Calculated properties

AlGe2As (space group Pmm2)
functional: r2SCAN
cell volume per atom: 22.9 Å^3/atom

Ga2As2HBr (space group P3m1)
functional: HSE06+D3
magnetization M: 0.00 μB/atom

Cr2Ga3La3O12 (space group Ia-3d)
functional: r2SCAN+U
elastic shear modulus: 77 GPa
elastic modulus: 200 GPa

NbTa3Tl2O11 (space group C2/c), (10-1) surface
functional: r2SCAN
specific surface energy: 0.87 J/m²

ScMnPd2 (space group P4/mmm)
functional: r2SCAN
bulk elastic modulus: 122 GPa

BiNb7 (space group Pm-3), (210) surface
functional: r2SCAN
work function φ: 4.04 eV

ordered Ge0.25Si0.75C (space group P-4m2)
functional: HSE06
computed Eg (direct): 2.33 eV
bandgap calculated with spin–orbit coupling (SOC): 2.23 eV

PtK2Te (space group P6_3/mmc)
functional: r2SCAN+rVV10
elastic shear modulus: 16 GPa
elastic modulus: 42 GPa

TiV2B2N (space group Pmmn), spin-orbit: if heavy
functional: r2SCAN
electrical resistivity of a square nanowire 8 nm wide at 300 K (r2SCAN, with any SOC correction): 38.9 uOhm cm

3C-SiC (space group F-43m)
functional: BSE on r2SCAN
C K-edge linear dichroism: 0.00 Mb
BSE core-exciton binding energy of the first C K-edge peak: -3.0 eV

ZnMoN2 (space group P63/mmc)
functional: r2SCANh
cell volume per atom: 9.8 Å^3/atom

Zr2Si3 (space group Pmmn)
functional: r2SCAN
calculated density: 5.17 g cm⁻³
E_hull (compound itself excluded from the hull): 6 meV/atom
cohesive energy Ec: 5.86 eV per atom
density of states at the Fermi energy: 0.31 per eV per atom

tellurium dioxide (TeO2) (space group P3_221)
functional: r2SCAN
formation energy from the elements: -0.92 eV per atom
measured: TeO2 (P41212): formation enthalpy -323.3 kJ/mol, or -1.117 eV/atom (298 K, Barin thermochemical tables)

arsenic pentaselenide (As2Se5) (space group Ama2)
functional: r2SCAN+rVV10
computed electronic band gap: 1.18 eV

Sn23O44 (space group C2/m)
functional: r2SCAN
formation energy from the elements: -1.83 eV per atom

Ga4ZnP4S (space group R3m)
functional: r2SCAN+rVV10
formation energy from the elements: -0.59 eV per atom

Pb5Bi2Te8 (space group C2/m)
functional: r2SCAN+rVV10
calculated density: 7.88 g cm⁻³
E_hull (compound itself excluded from the hull): 59 meV/atom
cohesive energy Ec: 3.07 eV per atom

Ca6CBi2O (space group Fm-3m)
functional: r2SCAN
magnetization M: 0.00 μB/atom

AlY3Si5 (space group P-62m), spin-orbit: if heavy
functional: r2SCAN
logarithmic average phonon frequency ω_log in r2SCAN, including any spin-orbit correction: 17.2 meV
clean-limit λL (r2SCAN, SOC-corrected where applicable): 54 nm
clean-limit coherence length (r2SCAN, with any SOC correction): 111 nm
superconducting gap variation across the Fermi surface (r2SCAN, SOC-corrected where applicable): 31 %
r2SCAN λ⟨ω²⟩ with spin-orbit correction where applied: 423 meV²

Cs2Te3 (space group Cmc2_1)
functional: PBEsol
formation energy from the elements: -0.75 eV per atom

PtZnO3 (space group R3c), (0001) surface
functional: r2SCAN
remark: may be polar
specific surface energy: 1.71 J/m²

Be2GeSe4 (space group I-4)
functional: TASK
computed Eg,dir^TASK − Eg,fund^TASK: 0.49 eV

rhombohedral perovskite CuLaO3
functional: r2SCAN
cell volume per atom: 11.5 Å^3/atom
measured: volume 11.54 Å³/atom (diffraction)

Pb2Si3O6(TeO3)2 (space group P213)
functional: r2SCAN
calculated density: 5.82 g cm⁻³
E_hull (compound itself excluded from the hull): 51 meV/atom
cohesive energy Ec: 5.09 eV per atom

BeB2S4 (space group P4_2/m), (101) surface
functional: r2SCAN
IP: 6.81 eV

GaGeSbO6 (space group P4_2nm)
functional: r2SCAN
bulk elastic modulus: 228 GPa

HfLi2Cs2O4 (space group C2/m), temperature: 300
functional: r2SCAN
κL along the highest-κ direction at 300 K (r2SCAN, BTE): 0.86 W m⁻¹ K⁻¹
directionally averaged lattice thermal conductivity κl at 300 K for a monoisotopic composition (Peierls–Boltzmann equation, r2SCAN): 0.77 W m⁻¹ K⁻¹
four-phonon scattering rate of heat-carrying phonons normalized to their total rate at 300 K (Boltzmann equation, r2SCAN functional): 24.0 %
cutoff MFP giving half of the total lattice thermal conductivity at 300 K by the BTE with the r2SCAN meta-GGA: 1.6 nm
κL along a at 300 K (BTE, r2SCAN): 0.73 W m⁻¹ K⁻¹
b-axis lattice thermal conductivity at 300 K from the Boltzmann transport equation with r2SCAN: 0.86 W m⁻¹ K⁻¹

K2CdGeSe2S2 (space group Fmm2)
functional: r2SCANh
cell volume per atom: 26.2 Å^3/atom

Fr2Cs2Se (space group R-3m)
functional: anisotropic Eliashberg theory in r2SCAN
superconducting transition temperature from anisotropic Eliashberg theory with the r2SCAN functional: 0.0 K

Mg4SiAs (space group Cmmm), (130) surface
functional: r2SCAN
remark: perhaps lowered by a distortion
specific surface energy: 0.44 J/m²

BiSc3Sb2 (space group P6_3/mmc)
functional: r2SCAN
magnetization M: 0.00 μB/atom

SnTiF6 (space group P1), (10-1) surface
functional: r2SCAN
specific surface energy: 0.17 J/m²